{"formula": "VMoB₂", "sg": "Amm2", "xc": "r²SCAN", "bulk modulus B_0 [GPa]": 308}
{"formula": "Li₂In₅", "sg": "C2/m", "xc": "r²SCAN", "bulk modulus B_0 [GPa]": 40}
{"formula": "actinium phosphide", "sg": "Fm-3m", "xc": "r²SCAN", "bulk modulus B_0 [GPa]": 70}
{"formula": "ordered Hg₀.₅Zn₀.₅S", "sg": "R3m", "xc": "r²SCAN", "bulk modulus B_0 [GPa]": 66}
{"formula": "HfZr₂N₄", "sg": "Pnma", "xc": "r²SCAN", "bulk modulus B_0 [GPa]": 240}
{"formula": "IGZO", "sg": "R3m", "xc": "r²SCAN", "bulk modulus B_0 [GPa]": 181}
{"formula": "CoMnO₃", "sg": "R-3", "xc": "r²SCAN", "bulk modulus B_0 [GPa]": 204}
{"formula": "terbium orthoferrite", "sg": "R-3", "xc": "r²SCAN+U", "bulk modulus B_0 [GPa]": 172, "measured": "TbFeO3 (orthorhombic perovskite, Pnma): bulk modulus = 181 GPa (powder, synchrotron XRD in diamond anvil cell)"}
{"formula": "V₆SiC₃", "sg": "P2₁/m", "xc": "GGA-PBEsol", "bulk modulus B_0 [GPa]": 248}
{"formula": "ZnCoTe₃O₈", "sg": "C2", "xc": "r²SCAN+U", "bulk modulus B_0 [GPa]": 52}
{"formula": "NdFe₅Ga₇", "sg": "Imm2", "xc": "r²SCAN", "bulk modulus B_0 [GPa]": 109}
{"formula": "BiHgO₃", "sg": "R3", "xc": "r²SCAN", "bulk modulus B_0 [GPa]": 98}